First-principles data

formula	symmetry	case	measured	theory	result
scheelite hafnium germanate	-	-3% equibiaxial strain in (001)	unstrained HfGeO4 (I41/a): volume = 10.34 Å³/atom (diffraction)	PET-OMAD-S+D3(BJ) (machine-learned potential)	volume per atom 10 A^3/atom
NbMo3S8	Imm2	-1.6% uniaxial strain along [100]	-	GFN1-xTB (tight binding)	DOS near EF (about ±0.4 eV) 0.307 states/eV per atom; E_strain 1.696 meV atom⁻¹; axial stress under uniaxial loading (tensile positive) -2.216 GPa
marcasite-type RuP2	Pnnm	+2% uniaxial strain along [100]	RuP2 (Pnnm): a = 5.117, b = 5.891, c = 2.871 Å (diffraction, on the paper's own axes); unstrained RuP2 (Pnnm): density = 6.261 g/cm³ (x-ray)	r²SCAN	a-axis lattice constant 5.213 angstrom; b-axis length 5.876 angstrom; c-axis lattice parameter 2.877 angstrom; volumetric mass density 6.144 g cm⁻³; mean NN distance 2.288 angstrom; shortest Ru–X distance (X in the first shell) 2.360 angstrom
NiCoPtAl3	P4mm	-	-	PET-OMat-S (machine-learned potential)	volume per atom 13 A^3/atom